crystal; symmetry; case; theory; remark; result; measured
Na4Au2PAs; Amm2; -; DFT-PBEsol; -; volume 21.8 Å³/atom; -
tetragonal SrTa₂Si₂C; P4/mmm; on the lattice of SrMo2Si2C; DFT-PBEsol; -; "resistivity from phonons at 300 K (in the basal plane) 39.63 μΩ cm; resistivity from phonons at 300 K (along c) 70.43 μΩ cm; electron-phonon coupling constant λ 0.420; electrons' mean free path at 300 K 6.076 nm"; -
tetragonal Li₂Be₂PAs; P4mm; -; DFT-PBEsol; -; bulk modulus 60 GPa; -
LiGaS2; I-42d; -; r2SCAN+D4; -; volume 19.7 Å³/atom; LiGaS2 (Pna21): volume 19.90 Å³/atom (diffraction)
trigonal Nb₂CuCS₂; P3m1; -; DFT-r2SCAN; -; formation energy -0.89 eV/atom; -
rhombohedral Sr₂RuGa; R3m; at 3 GPa; DFT-PBEsol; -; lowest optical phonon at the zone centre (negative if imaginary) 82.84 cm⁻¹; -
tetragonal Mg₂YPd₂; I4/mmm; -; PET-OMat-S (machine-learned potential); -; volume 20.5 Å³/atom; -
trigonal Y₂Zn₆Ga; P-3m1; -; PET-MAD-S 1.6 (machine-learned potential); without LO-TO splitting; highest zone-center phonon frequency 203 cm-1; -
rhombohedral Ge₃C; R3m; -2.25% uniaxial strain along [11-20]; DFT-r2SCAN; doubtful; "electron-phonon coupling constant λ 0.230; electrons' mean free path at 300 K 11.07 nm"; -
Na2POF5; Imm2; -; DFT-r2SCAN; -; formation energy -2.73 eV/atom; -
orthorhombic SiSSe; Ima2; +2% biaxial strain in the (010) plane; SCAN+rVV10; doubtful: it relaxed to a cell whose proportions differ from the given one's by over 8%; volume 26.9 Å³/atom; -
tetragonal InAlPAs; P-4m2; -; SCAN; doubtful: it includes the strain energy of another functional's geometry; formation energy -0.48 eV/atom; -
tetragonal CrRh₄; I4/m; -; SevenNet-0 (machine-learned potential); without LO-TO splitting; highest zone-center phonon frequency 202 cm-1; -
V7Ge; Pm-3; -; PET-OMat-S (machine-learned potential); -; volume 13.5 Å³/atom; -
tetragonal PdAuZn; I4mm; +1.5% biaxial strain in the (001) plane; DFT-HSE06; -; "density of states within about 0.2 eV of the Fermi level 0.286 states/eV per atom; mean Fermi velocity 9.972 10⁵ m/s; energy relative to the unstrained cell 2.145 meV/atom; mean in-plane stress, positive in tension 1.436 GPa"; -
tetragonal Cs₄OBrI; I4mm; -; DFT-r2SCAN; -; "density 3.942 g/cm³; mean distance to the nearest neighbour 3.134 Å; lattice constant a 5.835 Å; lattice constant c 18.66 Å; mean distance from the Cs site to its first shell of neighbours 2.875 Å"; -
monoclinic KMgCuS₂; P2/c; +3% shear strain between [001] and [010]; SevenNet-0 (machine-learned potential); -; "energy relative to the unstrained cell 0.452 meV/atom; shear stress 0.188 GPa"; -
BaCaAs2; P-6m2; +2% uniaxial strain along [1-100], other dimensions held; DFT (LDA); without LO-TO splitting; highest zone-center phonon frequency 226 cm-1; -
tetragonal Mg₂Ti₂Pd; I4/mmm; -; DFT-PBEsol; -; formation energy -0.11 eV/atom; -
Al2PAsO8; Cmmm; +3.6% shear strain between [001] and [100]; DFT (LDA); -; "energy relative to the unstrained cell 8.149 meV/atom; shear stress 8.654 GPa"; -
hexagonal V₂CSn; P6₃/mmc; on the lattice of V2CGe; DFT-r2SCAN; -; "resistivity from phonons at 300 K (in the basal plane) 21.02 μΩ cm; resistivity from phonons at 300 K (along c) 36.39 μΩ cm; electron-phonon coupling constant λ 0.521; electrons' mean free path at 300 K 5.181 nm"; -
Zn2OSe; I-42d; -; optB88-vdW; -; calculated band gap 0.63 eV; -
tetragonal SrS₂; I4/mcm; -; DFT-r2SCAN; -; "shear modulus (Hill average) 31.42 GPa; Young's modulus (Hill average) 78.68 GPa; elastic constant C11 88.51 GPa; elastic constant C12 54.41 GPa; elastic constant C13 24.46 GPa"; -
orthorhombic BaAg₂SiSe₂S₂; Fmm2; -; PET-OMat-S+D3(BJ) (machine-learned potential); -; highest zone-centre vibration of the computed cell 511.5 cm⁻¹; -